First-principles data

We ran B3PW91 on α-PbO [P4/nmm] and found that its calculated lowest direct bandgap is 3.632 eV. When it is measured, the smallest direct gap is 2.84 eV (300 K, optical absorption).

We ran HSEsol on lanthanum oxybromide [P4/nmm, No. 129] and found that its calculated lowest direct bandgap is 5.094 eV. Experiment gives LaOBr (P4/nmm) a band gap of 5.35 eV (powder, diffuse reflectance).

When aluminum antimonide (+2.4% biaxial strain in the (110) plane) is calculated with HSE06, the calculated lowest direct bandgap is 1.695 eV. Experiment gives unstrained AlSb (zincblende, F-43m) a smallest direct gap of 2.3 eV (295 K, critical point E0, electroreflectance).

We ran AM05 on Cd3 S1 Te2 [Imm2, No. 44] (-1% biaxial strain in the (001) plane) and found that its calculated lowest direct bandgap is 0.638 eV.

We ran DD-r2SCANH on Ba1 N2 Ti1 [I-42d, No. 122] (at 20 GPa) and found that its calculated lowest direct bandgap is 3.102 eV.

When Be4 Cs1 P3 [P4/mmm, No. 123] (+2% uniaxial strain along [100], other dimensions held) is calculated with LAK, the calculated lowest direct bandgap is 1.147 eV.

We ran optB88-vdW on Be2 Cd1 Te5 Zn2 [R3m, No. 160] and found that its calculated lowest direct bandgap is 1.250 eV.

We ran HSE06 on Sc4Se5S [Pm] and found that its calculated lowest direct bandgap is 1.969 eV.

We ran r2SCANh on InGaAl2Sb4 [P-4m2] and found that its calculated lowest direct bandgap is 1.321 eV.

When calcium gallate [P21/m, No. 11] (on the lattice of CaAl2O4) is calculated with M05, the calculated lowest direct bandgap is 6.801 eV.

When Ca1 K1 O4 Rb1 Sn1 [P2/m, No. 10] is calculated with HISS, the calculated lowest direct bandgap is 4.705 eV.

When Au2 F8 Li1 Na1 [C2/m, No. 12] is calculated with evGW@r2SCAN, the calculated lowest direct bandgap is 8.028 eV.

When zinc blende aluminum phosphide [F-43m, No. 216] is calculated with DD-r2SCANH, the calculated lowest direct bandgap is 4.551 eV. In experiments on it, the smallest direct gap is 3.62 eV (zincblende, 298 K).

We ran evGW0@r2SCAN on Cd2 Mg1 O6 W1 [R3, No. 146] (+3% shear strain between [0001] and [11-20]) and found that its calculated lowest direct bandgap is 4.064 eV.

We ran PBEsol on Li2TaNbO6 [Amm2] (+1% biaxial strain in the (001) plane) and found that its calculated lowest direct bandgap is 3.501 eV.

We ran RS-DDH on Sc3GaAlN5 [I4mm] and found that its calculated lowest direct bandgap is 1.263 eV.

When S1 Se5 Sn2 Zr1 [P3m1, No. 156] is calculated with HSE06, the calculated lowest direct bandgap is 1.652 eV.

We ran HSE06 on β-strontium cyanamide (at 6 GPa) and found that its calculated lowest direct bandgap is 5.490 eV.

We ran HSE06 on Ga1 Ge1 I1 O6 [P312, No. 149] (on the lattice of GaPbIO6) and found that its calculated lowest direct bandgap is 3.408 eV.

We ran HSEsol on ZnV2O6 [Amm2] (at 8 GPa) and found that its calculated lowest direct bandgap is 3.207 eV. As measured, ZnV2O6 (C2/m) at ambient pressure has a smallest direct gap of 2.6 eV (powder, diffuse reflectance).

We ran GLLB-SC on α-germanium telluride (-1.6% biaxial strain in the (10-10) plane) and found that its calculated lowest direct bandgap is 0.952 eV.

We ran HLE17 on molybdenum dinitride [P63/mmc, No. 194] (+1.6% uniaxial strain along [1-100]) and found that its calculated lowest direct bandgap is 1.039 eV.

When Cd1 Hg2 Te4 Zn1 [P-42m, No. 111] is calculated with HSE06, the calculated lowest direct bandgap is 0.810 eV.

We ran HSEsol on Mg2 Se2 Te1 Zn1 [I-4m2, No. 119] (on the lattice of Cd2ZnSe2Te) and found that its calculated lowest direct bandgap is 2.287 eV.

When As2 Cl1 Lu1 O4 [P4/mmm, No. 123] is calculated with HSE06, the calculated lowest direct bandgap is 2.444 eV.

We ran HSE06 on Cl2 Hf1 I4 K2 [C2/m, No. 12] (+2.4% uniaxial strain along [001]) and found that its calculated lowest direct bandgap is 3.066 eV.

We ran LDA on germanium carbide [P-6m2, No. 187] (-3% biaxial strain in the (0001) plane) and found that its calculated lowest direct bandgap is 2.105 eV.

When Au1 Bi3 O6 [P2/m, No. 10] is calculated with HSE06, the calculated lowest direct bandgap is 2.457 eV.

When trigonal silver dicyanamide [P3121, No. 152] is calculated with HISS, the calculated lowest direct bandgap is 5.259 eV.

When Al2 B1 Ga1 P4 [R3m, No. 160] (on the lattice of GaAl2BAs4) is calculated with r²SCAN, the calculated lowest direct bandgap is 0.943 eV.

When Ca1 I1 O6 Rb1 Sr1 [R3, No. 146] is calculated with HLE16, the calculated lowest direct bandgap is 3.197 eV.

When Al3As2Sb [P3m1] (at 1 GPa) is calculated with r²SCAN, the calculated lowest direct bandgap is 0.831 eV.